DFT results

9R-ZnS (R3m)
functional: SevenNet-l3i5+D3(BJ) (machine-learned potential)
volume per atom: 20 Å3/atom
experiment: ZnS (16-layer polytype, P63mc): volume 19.78 Å³/atom (diffraction)

CoSi (Pnma), under uniaxial strain of +1% in the [010] direction
functional: DFT (PBEsol)
volume per atom: 11 Å3/atom

Al₃Ni₅ (Cmmm)
functional: r2SCAN+rVV10
volume per atom: 11 Å3/atom

BaMg2As2O8 (R-3), at 6 GPa
functional: r2SCAN meta-GGA
volume per atom: 12 Å3/atom

Al₂W (Cmcm), at 1.5 GPa
functional: DFT (PBEsol)
volume per atom: 15 Å3/atom

GaCdAgTe₃ (P1)
functional: DFT (PBEsol)
remark: doubtful: it relaxed to a cell whose proportions differ from the given one's by over 8%
volume per atom: 31 Å3/atom

ZnYCa (Cm)
functional: r2SCAN meta-GGA
volume per atom: 28 Å3/atom

WN2 (P6422)
functional: DFT (PBEsol)
volume per atom: 21 Å3/atom
experiment: WN2 (R-3m): volume 13.18 Å³/atom (diffraction)

ordered Mg₀.₂Hg₀.₈Se₀.₂Te₀.₈ (Imm2), at 1 GPa
functional: GAM
volume per atom: 36 Å3/atom

In₃Sc₆P₂N (C2/m)
functional: SOGGA11
volume per atom: 21 Å3/atom

ordered Ga₀.₆In₀.₄As₀.₈Sb₀.₂ (Imm2)
functional: DFT-LDA
volume per atom: 25 Å3/atom

CdRb₂F₂Br₂ (I4/mmm)
functional: r2SCAN+D3(BJ)
volume per atom: 25 Å3/atom